First-principles data

| formula | symmetry | system | method | remark | result | experimental value |
|---|---|---|---|---|---|---|
| cubic CaCd2 | Fd-3m | - | DFT-r2SCAN | - | width of the hyperbolic range of photon energy 0.00 eV; chroma C* 9; lightness L* 90; redness a* -7; yellowness b* 6; least plasma energy over polarisations 5.90 eV | - |
| YInSe2 | R-3m | - | r2SCAN+rVV10 | - | magnetic moment 0.00 μB/atom | - |
| trigonal AlGeO3 | P-31m | - | r2SCAN+rVV10 | - | density 4.24 g/cm³; energy above competing phases 34 meV/atom; cohesive energy 5.78 eV/atom | - |
| orthorhombic BaCaPt | Pnma | compare: mixture | RPBE against the same mixture | - | energy in RPBE above the mixture of its competing phases 38 meV per atom | - |
| orthorhombic GaCl | Cmcm | - | GW (G₀W₀@r2SCAN) | - | calculated band gap 2.35 eV | - |
| KLiMoO4 | P1 | - | DFT-r2SCAN | - | density 2.61 g/cm³; cohesive energy 5.02 eV/atom | - |
| KIO3 | Pnma | - | DFT-r2SCAN | - | volume 18.8 Å³/atom | KIO3 (P1): volume 17.76 Å³/atom (diffraction) |
| BaVO2(PO4) | C2 | - | TASK | - | calculated excess of the least direct gap over the band gap in TASK 0.08 eV | - |
| monoclinic Bi4Re2O13 | P21 | - | r2SCAN+rVV10 | - | density 7.81 g/cm³; energy above competing phases 9 meV/atom; cohesive energy 4.90 eV/atom | - |
| KNbB2O6 | Cc | - | r2SCAN+rVV10 | without LO-TO splitting | highest zone-center phonon 1422 cm-1 | - |
| cubic LiHg4 | Im-3m | - | DFT-r2SCAN | - | magnetic moment 0.00 μB/atom | - |
| TlInSe2 | R-3m | temperature: 600, carriers: electrons, doping: 19 | strained cells' stresses (r2SCAN+rVV10) | - | longitudinal modulus, as AMSET was given it 80 GPa | - |
| triclinic CsTlTa2Se6 | P1 | - | r2SCAN+rVV10 | - | formation energy -0.94 eV/atom | - |
| Cs2TlIrF6 | Fm-3m | - | DFT-HSE06 | - | calculated band gap 4.19 eV | - |
| orthorhombic Bi2HgSe2Cl4 | Pnnm | - | DFT-HSE06 | - | calculated band gap 2.93 eV | - |
| KCrH3 | Pm-3m | - | r2SCAN+rVV10 | - | magnetic moment 0.80 μB/atom | - |
| trigonal Cs2Au3Zn3 | P3m1 | - | DFT-r2SCAN | - | density 7.45 g/cm³; energy above competing phases 23 meV/atom; cohesive energy 2.27 eV/atom; states at Fermi level 0.32 per eV per atom | - |
| alpha-LiSiON | - | - | DFT-HSE06 | - | calculated least direct gap 7.21 eV | - |
| orthorhombic Tl2ZnAlTe5 | Imm2 | - | r2SCAN+rVV10 | - | volume 32.1 Å³/atom | - |
| orthorhombic Na2TiGeO5 | Ima2 | - | DFT-r2SCAN | - | electronic permittivity 3.82; lowest optical vibration 126 cm⁻¹; highest vibration at Γ, with the longitudinal shift 904 cm⁻¹; polar coupling factor 1/ε∞ − 1/ε0 0.200 | - |
| orthorhombic MgCuAl | Pnma | - | r2SCAN+rVV10 | - | formation energy -0.15 eV/atom | - |
| hexagonal Zr2PTe | P63/mmc | non-spin-polarized | DFT-r2SCAN | - | density 6.40 g/cm³; cohesive energy 5.34 eV/atom; states at Fermi level 1.06 per eV per atom | - |
| LiInGeS4 | Imma | - | r2SCAN+rVV10 | - | volume 19.7 Å³/atom | - |
| CrO(OH) | Pmn21 | - | r2SCAN+rVV10 | - | largest atomic moment 2.37 μB; magnetisation 0.00 T; lead of parallel spins over the best other order -14.1 meV per magnetic atom | - |